Simulation summary

Task: estimate the Meep, on r2SCAN result for Ga5Mo2 (P4/mbm).
Answer: wire-grid extinction ratio at 365 nm 37.0 dB and wire-grid transmittance at 365 nm 64 %

Task: estimate the r2SCAN result for the (10-14) N4Sc3Zr2 surface (R-3m).
Answer: work function 2.64 eV

Q: What does HSE06 give for CaP2Si (I-42d)?
A: The calculated least direct gap is 2.16 eV.

Task: estimate the r2SCAN result for the (10-17) FeMn2O6Ta surface (R3) (remark: perhaps lowered by a distortion).
Answer: surface energy 1.04 J/m²

Task: estimate the HSE06 result for ordered Mg0.5Cd0.5Se0.5S0.5 (P3m1).
Answer: calculated least direct gap 2.39 eV and calculated band gap with spin-orbit coupling 2.25 eV

Task: estimate the r2SCAN result for As2CSc6 (P21/c).
Answer: shear modulus 52 GPa and Young's modulus 130 GPa

Task: estimate the r2SCAN+rVV10 result for CaTe8Y6 (Fm-3m).
Answer: density 5.73 g/cm³, energy above competing phases 24 meV/atom, cohesive energy 4.87 eV/atom and states at Fermi level 0.32 per eV per atom

Q: What does r2SCAN+rVV10 give for B3NTi3 (Cmcm)?
A: The highest vibration at Γ, without the longitudinal shift is 885 cm⁻¹.

Q: What does r2SCAN give for the (201) Hf3MgN4 surface (C2/m)?
A: The work function is 3.03 eV.

Task: estimate the strained cells' stresses (r2SCAN+rVV10) result for AgCuMgSiTe4 (I-4).
Answer: longitudinal modulus, as AMSET was given it 74 GPa

Q: What does r2SCAN give for the (10-1) surface of Ba2GeTe4 (P21/m)?
A: The surface energy is 0.20 J/m².

Q: What does r2SCANh give for C-type O3Y2?
A: The calculated band gap is 5.49 eV.
As measured, it has a band gap of 5.5 eV (bixbyite).

Task: estimate the HSE06 result for GeLi2MnO4 (Pmn21).
Answer: free path beyond which half of the heat is carried at 300 K by the Boltzmann equation in HSE06 50.2 nm and share of the heat-carrying phonons' scattering that is by four-phonon collisions at 300 K by the Boltzmann equation in HSE06 4.9 %

Q: What does r2SCAN give for the (121) surface of Be2GeSiAs4 (I-4)?
A: The surface energy is 1.00 J/m².

Q: What does r2SCAN give for B2NbNi2 (I4/mmm) (remark: the magnetic order is undecided)?
A: The magnetic moment is 0.00 μB per atom.

Task: estimate the r2SCANh result for Ga4GeSb2Se (I-42m).
Answer: volume 26.1 Å³ per atom

Task: estimate the r2SCAN result for the (10-12) surface of Hf3C2N (P-3m1).
Answer: surface energy 1.80 J/m²

Task: estimate the r2SCAN result for the (111) Ag4Al8Ca surface (I4/mmm).
Answer: surface energy 0.95 J/m²

Q: What does r2SCAN give for CaAu2Si (Cmcm)?
A: The formation energy is -0.59 eV per atom.

Q: What does r2SCAN give for C5Ti5V (C2/m)?
A: The plasma energy in r2SCAN is 3.27 eV, the resistivity at 300 K of a square wire 8 nm wide in r2SCAN is 49.0 μΩ cm, the phonon-limited resistivity at 77 K by Ziman's formula in r2SCAN is 1.95 μΩ cm, the Drude lifetime of the electrons at 300 K in r2SCAN is 13.9 fs, the rise of the phonon-limited resistivity with temperature at 300 K in r2SCAN is 0.493 % per K and the ratio of the highest to the lowest resistivity by direction in r2SCAN is 1.26.

Q: What does r2SCAN give for C3TiZr2 (P-3m1)?
A: The resistivity at 300 K of a square wire 8 nm wide in r2SCAN, with any correction for spin-orbit coupling is 49.7 μΩ cm, the Drude lifetime of the electrons at 300 K in r2SCAN, with any correction for spin-orbit coupling is 23.6 fs, the phonon-limited resistivity at 77 K by Ziman's formula in r2SCAN, with any correction for spin-orbit coupling is 0.87 μΩ cm, the plasma energy in r2SCAN, with any correction for spin-orbit coupling is 3.45 eV, the rise of the phonon-limited resistivity with temperature at 300 K in r2SCAN, with any correction for spin-orbit coupling is 0.508 % per K and the ratio of the highest to the lowest resistivity by direction is 1.11.

Q: What does r2SCAN+rVV10 give for BaInSb (Pnma)?
A: The bulk modulus is 33 GPa.

Q: What does r2SCAN give for ErRh2B2C (I4/mmm)?
A: The resistivity at 300 K of a square wire 8 nm wide in r2SCAN, with any correction for spin-orbit coupling is 31.3 μΩ cm, the Drude lifetime of the electrons at 300 K in r2SCAN, with any correction for spin-orbit coupling is 11.2 fs, the phonon-limited resistivity at 77 K by Ziman's formula in r2SCAN, with any correction for spin-orbit coupling is 2.69 μΩ cm, the plasma energy in r2SCAN, with any correction for spin-orbit coupling is 4.75 eV, the rise of the phonon-limited resistivity with temperature at 300 K is 0.399 % per K and the ratio of the highest to the lowest resistivity by direction in r2SCAN, with any correction for spin-orbit coupling is 1.26.

Q: What does HSE06 give for AgGaHg2Te4 (I-42m)?
A: The calculated band gap is 0.61 eV.

Q: What does r2SCAN give for SZr3 (P42/n)?
A: The ratio of the second-greatest to the greatest of the three principal plasma energies is 0.98, the share of sunlight that a flat surface absorbs is 39 %, the transmittance of daylight through a film 10 nm thick is 19 %, the plasmonic quality −ε1/ε2 at 633 nm is 0.04, the reflectance at 633 nm is 58 % and the contrast of the reflectance between polarisations at 633 nm is 4 points.

Q: What does r2SCAN+U give for CrO7RbV2 (P21/c)?
A: The bulk modulus is 39 GPa.

Q: What does r2SCAN give for Tb5MgIn3 (P63/mcm)?
A: The volume is 27.6 Å³ per atom.

Q: What does HSE06 give for Ca4O6Pd (R-3c) (temperature: 300)?
A: The lattice thermal conductivity in its best direction at 300 K by the Boltzmann equation in HSE06 is 5.02 W/(m K), the mean lattice thermal conductivity with one isotope of each element at 300 K by the Boltzmann equation in HSE06 is 3.81 W/(m K), the share of the heat-carrying phonons' scattering that is by four-phonon collisions at 300 K by the Boltzmann equation in HSE06 is 9.7 %, the free path beyond which half of the heat is carried at 300 K by the Boltzmann equation in HSE06 is 11.9 nm, the lattice thermal conductivity along a at 300 K by the Boltzmann equation in HSE06 is 3.17 W/(m K) and the lattice thermal conductivity along b at 300 K by the Boltzmann equation in HSE06 is 3.17 W/(m K).

Q: What does harmonic phonons (r2SCAN+U, with PBEsol+U's Born charges) give for BaCoDy2O5 (Immm)?
A: The lowest optical phonon at Γ (negative if imaginary) by r2SCAN+U is -48 cm⁻¹, the highest phonon at Γ without the LO shift by r2SCAN+U is 790 cm⁻¹, the lowest phonon among the waves that double the cell (negative if imaginary) by r2SCAN+U is 14 cm⁻¹, the most imaginary phonon (negative, or 0 if there is none) by r2SCAN+U is -48 cm⁻¹ and the top of the phonon spectrum by r2SCAN+U is 823 cm⁻¹.

Task: estimate the r2SCAN+rVV10 result for Ca2S5Sb2 (P21/c).
Answer: magnetic moment 0.00 μB per atom

Q: What does r2SCAN+rVV10, with independent particles give for Fe6Ga (R-3m)?
A: The film's extinction coefficient k at 365 nm is 2.76 and the film's refractive index n at 365 nm is 2.60.

Task: estimate the r2SCAN result for Cu2SSe2Si (Cmc21).
Answer: shear modulus 34 GPa and Young's modulus 89 GPa